Simulation summary

When GeSi6C7 (space group R3m) (on the lattice of SnSi6C7) is calculated with GGA-PBE, the computed bandgap is 1.73 eV.
We ran GGA-PBEsol on ordered W0.5Mo0.5Te2 (space group No. 11) (biaxially strained by +0.8% in the (001) plane) and found that its computed bandgap is 0.00 eV.
We ran PBE+D3 on ordered Sn0.25Si0.75O2 (space group No. 5) (biaxially strained by -2% in the (001) plane) and found that its computed bandgap is 3.48 eV.
We ran GGA-PBEsol on Ta2O5 (space group I4/mmm) (at 6 GPa) and found that its computed bandgap is 1.69 eV. Experimentally, Ta2O5 (phase not stated) at ambient pressure has a band gap of 4.2 eV (300 K).
We ran HSE06 on SrFe2TiO6 (space group No. 123) and found that its computed bandgap is 0.00 eV.
We ran HSE06@PBE on ordered Cs0.5Rb0.5Cl4 (space group No. 7) and found that its computed bandgap is 3.85 eV.
We ran GGA-PBE on Hf4CdSnC2 (space group No. 187) and found that its computed bandgap is 0.00 eV.
We ran HSE06 on ordered Ge0.125Si0.875 (space group No. 156) and found that its computed bandgap is 0.93 eV.
When rutile-type SiO2 is calculated with GW (G0W0 from PBE), the computed bandgap is 8.17 eV. In the lab, it shows an optical gap of 8.75 eV (single crystal, 290 K, optical absorption threshold).
We ran vdW-DF-C09 on wolframite-type ScTaO4 (space group P2/c) (+1.6% biaxial strain in the (100) plane, other dimensions held) and found that its computed bandgap is 3.92 eV.
When GaVC2 (space group No. 160) (at the lattice parameters of AlVC2) is calculated with GGA-PBE, the computed bandgap is 0.49 eV.
When a sheet of TaTeSe (+2.4% uniaxial strain in its plane, at right angles to a shortest lattice vector) is calculated with LDA, the computed bandgap is 0.00 eV.
When Ga4TeSe2S (space group No. 156) is calculated with GW (G0W0 from PBE), the computed bandgap is 1.11 eV.
When Ag2Co2AlGaO6 (space group No. 25) (magnetic ordering: ferromagnetic) is calculated with GGA-PBEsol, the computed bandgap is 0.00 eV.
When 27R-SiC (space group R3m) (+1% biaxial strain in the (0001) plane, other dimensions held) is calculated with GFN1-xTB (tight binding), the computed bandgap is 2.31 eV. When unstrained SiC (6H, P63mc) is measured, the band gap is 3.02 eV.
We ran LDA on ordered Sb2Se1.5Te1.5 (space group No. 31) (biaxially strained by +1% in the (010) plane) and found that its computed bandgap is 0.29 eV. As measured, unstrained Sb2Se1.5Te1.5 (alloy) has an optical gap of 0.09 eV (optical properties).